Computed values

Calculations on a neutral Ga vacancy in D019 GaTi3 (#194) (24-atom supercell, Ti-rich conditions) with WC (remark: doubtful: it includes the strain energy of another functional's geometry) yield a ΔEf of 2.78 eV.

Calculations on a neutral Nb-on-W antisite in NbWO4 (Cmmm) (24-atom cell, from the pure elements) with PET-OMAD-S (machine-learned potential) yield a ΔEf of -2.05 eV.

With r2SCAN, we obtain for Sn on the vanadium site in orthorhombic V2O5 (#59) (dopant: Sn, 25%) a total spin magnetic moment of the cell of 1 μ_B and a maximum local spin moment of 0.459 μ_B.

With SevenNet-l3i5+D3(BJ) (machine-learned potential), we obtain for Na2CsBO3 (#59) an average volume per atom of 14.4 A^3/atom. Measurements on it find a volume of 14.52 Å³/atom (diffraction).

With PBE+D3(BJ), we obtain for a two-dimensional crystal of ordered GaTe0.5Se0.5 (#156) (1-layer-thick film) (remark: doubtful) an electron affinity of 3.82 eV.

Calculations on a (010) slab of orthorhombic InS (16.0 Å slab) with PBEsol yield a ⟨dNN⟩ of 2.555 Å, a slab thickness between the outermost nuclei of 13.31 Å and a closest atom–atom distance of 2.529 Å.

Calculations on Li3PS2Se2 (#42) with PBE (remark: doubtful) yield a me* of 1.11 m0.

With PET-OMAD-S (machine-learned potential), we obtain for a neutral Ti antisite on the Se site in TiSe (#62) (32-atom supercell, Se-rich conditions) a ΔEf of 7.15 eV.

Calculations on the (010) surface of HfVO4 (Cmmm) (9.9 Å film) with HSEsol yield a maximum local spin moment of 0.833 μ_B.

Calculations on a (10-10) slab of Mg4PBr5 (#189) (20.4 Å slab) with PBE yield a surface formation energy of 0.08 J/m2.

Calculations on Pb2SnLa (#123) with MACE-MPA-0 (machine-learned potential) yield an isotropic shear modulus μ (Hill approximation) of 20.73 GPa, a Young's modulus (Voigt–Reuss–Hill average) of 54.90 GPa, a maximum phonon frequency at Γ (simulation cell) of 111.5 cm^-1, a mixing energy relative to LaPb3 and LaSn3 in the Pm-3m structure of 8.224 meV per atom, a Poisson's ratio νH in the Hill approximation of 0.324 and a polycrystalline longitudinal sound velocity of 2.905 km/s.

Calculations on a (11-20) slab of ordered MgS0.5Se0.5 (#156) (6.2 Å slab) with PBE yield an ionisation energy of 6.09 eV.

Calculations on a (010) slab of α-ZrSi (#62) (5.7 Å slab) with PET-OMAD-S (machine-learned potential) yield a surface formation energy of 1.97 J/m2.

Calculations on a neutral H interstitial in MgHfTa2O8 (P2) (24-atom cell) with PBE yield a maximum host-atom displacement Δr_max of 0.213 Å.

With PET-OMat-S (machine-learned potential), we obtain for Nb2CP (#194) a heat of formation of -0.76 eV atom⁻¹.

Calculations on a (0001) slab of beta-Si3N4 (#176) (7.3 Å slab) with PW91 yield an electron affinity of 3.86 eV. When Si3N4 (amorphous) is measured, the electron affinity is 2.1 eV.